First-principles data

| crystal | space group | system | method | volume [Å³ per atom] | measured |
|---|---|---|---|---|---|
| In3LiRh2Y3 | No. 189 | - | PET-OMAD-S (machine-learned potential) | 20.6 | - |
| C10H9N3 | No. 2 | under 1.5 GPa | rVV10 | 8.9 | C10H9N3 (P-1) at ambient pressure: volume 10.40 Å³/atom (200 K, diffraction) |
| CdSnTe4Zn2 | No. 5 | - | PBEsol | 33.2 | - |
| Ga2In2SeTe5 | No. 1 | - | HSE06 | 33.3 | - |
| CaHHgP | No. 186 | - | MS-B86bl | 19.4 | - |
| Ag3Ba2NiSi2 | No. 156 | - | r2SCAN | 23.9 | - |
| La2Pd2Tl | P4/mbm | at 3 GPa | PBEsol | 23.2 | - |
| BrCl3W | No. 12 | under 1 GPa | rev-vdW-DF2 | 23.1 | - |
| Al3GaInSb5 | No. 8 | biaxial ε_∥ = -0.8%, (001) plane | PBEsol | 29.9 | - |
| TiSn2NbSe8 | P3m1 | - | LDA | 22.5 | - |
| PbO | Fm-3m | - | PBEsol | 17.3 | PbO (P4/nmm): volume 19.88 Å³/atom (300 K, diffraction) |
| In4ScTa2 | No. 139 | - | PET-MAD-S 1.6 (machine-learned potential) | 21.0 | - |
| F7InKTl | No. 71 | Imm2 ordering, 100% unlike pairs | HSE06 | 16.0 | - |
| AlB2NSb2 | No. 156 | - | r2SCAN | 15.8 | - |
| Co2Sn3Y3 | No. 12 | biaxial ε_∥ = -0.75%, (001) plane | PBEsol | 21.3 | - |
| Al3Ga2NP4 | No. 160 | - | SevenNet-l3i5 (machine-learned potential) | 18.5 | - |
| Br7SrTa | No. 11 | - | r2SCAN | 40.4 | - |
| CGeHfNb | No. 164 | biaxial ε_∥ = +2.4%, (11-20) plane | PBEsol | 15.2 | - |
| C3Ti2V2 | No. 160 | biaxial ε_∥ = +1%, (0001) plane | GFN1-xTB (tight binding) | 10.1 | - |
| CrCu7 | Fm-3m | - | r²SCAN+rVV10 | 11.8 | - |
| As4BGaIn2 | No. 121 | - | MACE-MPA-0 (machine-learned potential) | 23.9 | - |
| Al7AsN3P3 | No. 44 | - | PBEsol | 15.7 | - |
| Mo2W3 | No. 69 | ε_[001] = -0.75%, uniaxial | LDA | 15.3 | - |
| CdGaLiSe4Zn | No. 82 | biaxial ε_∥ = +0.75%, (110) plane | r2SCAN | 24.7 | - |
| CGaTi2 MAX phase | - | ε_[0001] = -2.4%, uniaxial | MS-PBEl | 13.5 | - |
| Cr2Ta5V | No. 139 | biaxial ε_∥ = +3%, (110) plane | PBEsol | 15.9 | - |
| SrCu2O2 | I41/amd | +1% biaxial strain in the (001) plane | PET-OMat-S (machine-learned potential) | 15.2 | - |
| CaOSZn | No. 36 | - | r2SCAN | 17.3 | - |
| MoNi3 | No. 47 | - | optB88-vdW | 12.0 | MoNi3 (Pmmn): volume 11.90 Å³/atom (diffraction) |
| ScZr2NbC4 | Cmmm | - | PBEsol | 12.1 | - |
| IrCo3Ni | Imm2 | - | rVV10 | 11.9 | - |
| NiAu2 | C2/m | at 4 GPa | EAM (force field) | 14.7 | - |